Simulation summary

formula, symmetry, system, theory, mean atomic volume [Å3/atom], experiment
ordered InTe0.25Se0.5S0.25, Fmm2, -, PET-OMat-S (machine-learned potential), 29.8, -
AgTaAs2, R-3m, -, DFT (PBEsol), 18.1, -
NaBiHf2O6, P4mm, -, DFT (r2SCAN), 13.9, -
ZrMoSi4, P2, +1.6% (010) biaxial strain, DFT (PBEsol), 15.0, -
GaScBN3, P3m1, -, DFT (LDA), 10.2, -
ordered Mg0.5Zn0.5O, P3m1, -2.4% (0001) biaxial strain, rigid-ion Morse (force field), 11.5, -
wurtzite BP, P63mc, -, DFT (r2SCAN), 11.6, BP (F-43m): volume = 11.77 Å³/atom (diffraction)
PtNi5, Pmmm, -2% axial strain in the [001] direction, DFT (PBE), 11.7, -
TlBiS2, R-3m, -, DFT (r2SCAN), 27.3, "volume = 26.59 Å³/atom (295 K, diffraction)"
Bi5Sb3S12, Pm, -, DFT (r2SCAN), 25.9, -
ordered Mg0.5Zn0.5Al2O4, F-43m, -, MACE-MPA-0 (machine-learned potential), 9.7, -
VPtTe4, P2/m, 2 GPa, DFT (PBEsol), 23.9, -
NiZrNb2O8, P2, -, PBE+U, 12.0, -
BaPt2S3, P41212, -, SevenNet-l3i5 (machine-learned potential), 24.6, volume = 23.55 Å³/atom (diffraction)
Te-I, -, -2.4% (0001) biaxial strain, PBE+D3, 32.7, unstrained Te (P3121): volume = 34.00 Å³/atom (diffraction)
ordered Cd0.5Hg0.5S0.5Te0.5, P3m1, +0.5% axial strain in the [0001] direction, DFT (PBE), 31.4, -